DFT results

## Al2GaZr (space group I4/mmm, #139)
vdW-DF3-opt1 results
calculated band gap: 0.00 eV

## tungsten dinitride (space group P-6m2, #187), -2.4% equibiaxial strain in (10-10)
N12-SX results
calculated smallest direct gap: 2.269 eV

## GaAl3Rh6Fe2 (space group I4mm, #107)
r2SCAN meta-GGA results
formation energy: -0.79 eV per atom

## GaY2Al3N6 (space group P-6m2, #187)
DFT (PBEsol) results
hole mass (harmonic mean over directions): 1.429 m_e
shear modulus (Hill average): 63.99 GPa
Young's modulus (Hill average): 169.3 GPa
elastic constant C11: 206.2 GPa
elastic constant C12: 153.7 GPa

## TaAlCa2O6 (space group R-3, #148)
r2SCAN meta-GGA results
static dielectric constant: 34.8
experiment: Ca(Al0.5Ta0.5)O3 (alloy, perovskite, P21/c): static permittivity 20 (ceramic, microwave frequency)

## PdMo2Si3 (space group Amm2, #38)
SevenNet-l3i5 (machine-learned potential) results
formation energy: -0.33 eV per atom

## NbW2Ta2 (space group I4mm, #107)
r²SCAN+rVV10 results
density of states within about 0.2 eV of the Fermi level: 0.849 states/eV per atom

## WBa2O5 (space group Pnma, #62), uniaxially strained by +2% along [001]
DSH results
calculated band gap: 5.50 eV
experiment: unstrained WBa2O5 (Pnma): band gap 3.9 eV (powder, UV-vis diffuse reflectance)